Simulation summary

PBE gives triclinic KVF3 (space group P-1) a calculated density of 2.85 g/cc, a decomposition energy ΔEd (compound minus competing phases) of 118 meV per atom and an atomisation energy per atom of 4.54 eV per atom. Measurements on CdIn2Te4 (I-4) find a volume of 34.10 Å³/atom (diffraction). r²SCAN+rVV10 gives CdIn2Te4 (space group R-3m) a volume per atom of 34.9 Å³ per atom. DD-r²SCANH with spin-orbit coupling gives palmierite-type K2Sr(SO4)2 a calculated bandgap energy of 10.53 eV. r²SCAN+rVV10 predicts that tetragonal BaAgTeCl (space group P4/nmm) has a volume per atom of 28.6 Å³ per atom. vdW-DF3-opt2 predicts that Cu2PO4 (space group I-42m) has a reaction energy for O2 evolution of 3.20 eV per molecule. r²SCAN+rVV10 gives Bi2InO4Cl (space group P4/mmm) a calculated density of 8.25 g/cc, a decomposition energy ΔEd (compound minus competing phases) of -2 meV per atom and an atomisation energy per atom of 4.15 eV per atom. r2SCAN predicts that Hf2Fe3Zn (space group P63/mmc) has a calculated density of 11.14 g/cc, an atomisation energy per atom of 4.90 eV per atom and a D(EF) of 0.527 per eV per atom. r²SCAN+rVV10 predicts that rhombohedral TlLuMg3S5 (space group R3m) has an elastic shear modulus of 23 GPa and an elastic modulus of 60 GPa.